Computed values

| Crystal | Space group | lab value | Theory | Remark | Result |
|---|---|---|---|---|---|
| TbBi2O4Br | P4/mmm | - | r2SCAN meta-GGA | - | highest phonon frequency 578 cm-1; mean phonon frequency 251 cm-1; Debye temperature of the mean phonon frequency 482 K; widest phonon gap 0 cm-1; zero point energy 46.7 meV/atom; isochoric specific heat at 298 K 0.237 J/(g K) |
| Sr3EuCl8 | I4/mmm | - | r2SCAN+rVV10 | - | highest phonon frequency 226 cm-1; highest longitudinal phonon frequency at gamma 225 cm-1; mean phonon frequency 138 cm-1; Debye temperature of the mean phonon frequency 264 K; widest phonon gap 0 cm-1; zero point energy 25.6 meV/atom |
| Bi6MnSe10 | R-3m | - | r2SCAN+rVV10 | may be too low, without LO-TO splitting | highest phonon frequency 188 cm-1 |
| Co3Ni | P63/mmc | - | r2SCAN meta-GGA | - | highest phonon frequency 311 cm-1; mean phonon frequency 216 cm-1; Debye temperature of the mean phonon frequency 415 K; widest phonon gap 0 cm-1; zero point energy 40.2 meV/atom; isochoric specific heat at 298 K 0.385 J/(g K) |
| AlO(OH) | Pmn21 | - | r2SCAN meta-GGA | - | highest phonon frequency 2934 cm-1; highest longitudinal phonon frequency at gamma 2934 cm-1; mean phonon frequency 792 cm-1; Debye temperature of the mean phonon frequency 1520 K; widest phonon gap 1235 cm-1; zero point energy 147.3 meV/atom |
| AuIrS2 | R-3m | - | r2SCAN meta-GGA | - | highest phonon frequency 459 cm-1; mean phonon frequency 240 cm-1; Debye temperature of the mean phonon frequency 460 K; widest phonon gap 99 cm-1; zero point energy 44.6 meV/atom; isochoric specific heat at 298 K 0.192 J/(g K) |
| C12H16MgO8 | P2_1/c | - | r2SCAN+rVV10 | - | highest phonon frequency 3383 cm-1; highest longitudinal phonon frequency at gamma 3383 cm-1; mean phonon frequency 1123 cm-1; Debye temperature of the mean phonon frequency 2154 K; widest phonon gap 1307 cm-1; zero point energy 208.9 meV/atom |
| Ni3In | P6_3/mmc | Debye temperature 297 K (single crystal, calorimetric, low-temperature specific heat) | r2SCAN meta-GGA | - | highest phonon frequency 267 cm-1; mean phonon frequency 174 cm-1; Debye temperature of the mean phonon frequency 333 K; widest phonon gap 0 cm-1; zero point energy 32.3 meV/atom; isochoric specific heat at 298 K 0.322 J/(g K) |
| BiScSe3 | P21/m | - | r2SCAN+rVV10 | - | highest phonon frequency 295 cm-1; highest longitudinal phonon frequency at gamma 295 cm-1; mean phonon frequency 132 cm-1; Debye temperature of the mean phonon frequency 254 K; widest phonon gap 0 cm-1; zero point energy 24.6 meV/atom |
| PtN2 | Pa-3 | - | r2SCAN meta-GGA | - | highest phonon frequency 970 cm-1; mean phonon frequency 541 cm-1; Debye temperature of the mean phonon frequency 1037 K; widest phonon gap 206 cm-1; zero point energy 100.5 meV/atom; isochoric specific heat at 298 K 0.197 J/(g K) |
| BeSnAsP | Cc | - | r2SCAN meta-GGA | - | highest phonon frequency 575 cm-1; highest longitudinal phonon frequency at gamma 575 cm-1; mean phonon frequency 271 cm-1; Debye temperature of the mean phonon frequency 519 K; widest phonon gap 119 cm-1; zero point energy 50.4 meV/atom |
| lanthanum rhodium oxide | Pnma | - | r2SCAN meta-GGA | - | highest phonon frequency 609 cm-1; highest longitudinal phonon frequency at gamma 609 cm-1; mean phonon frequency 317 cm-1; Debye temperature of the mean phonon frequency 608 K; widest phonon gap 22 cm-1; zero point energy 59.0 meV/atom |
| nordenskiöldine (CaSn(BO3)2) | - | - | r2SCAN meta-GGA | - | highest phonon frequency 1397 cm-1; highest longitudinal phonon frequency at gamma 1397 cm-1; mean phonon frequency 531 cm-1; Debye temperature of the mean phonon frequency 1019 K; widest phonon gap 267 cm-1; zero point energy 98.8 meV/atom |
| alpha-cupric pyrophosphate | - | - | r2SCAN meta-GGA | - | highest phonon frequency 1248 cm-1; highest longitudinal phonon frequency at gamma 1248 cm-1; mean phonon frequency 484 cm-1; Debye temperature of the mean phonon frequency 929 K; widest phonon gap 193 cm-1; zero point energy 90.1 meV/atom |
| Zn3CoAl8O16 | P-4m2 | - | r2SCAN+U | - | highest phonon frequency 816 cm-1; highest longitudinal phonon frequency at gamma 813 cm-1; mean phonon frequency 452 cm-1; Debye temperature of the mean phonon frequency 868 K; widest phonon gap 0 cm-1; zero point energy 84.1 meV/atom |
| BaPdS2 | Cmcm | - | r2SCAN+rVV10 | - | highest phonon frequency 343 cm-1; mean phonon frequency 172 cm-1; Debye temperature of the mean phonon frequency 330 K; widest phonon gap 0 cm-1; zero point energy 31.9 meV/atom; isochoric specific heat at 298 K 0.302 J/(g K) |
| W3O6(P2O7) | P21/m | - | r2SCAN+U | has imaginary modes; may be too low, without LO-TO splitting | highest phonon frequency 1191 cm-1 |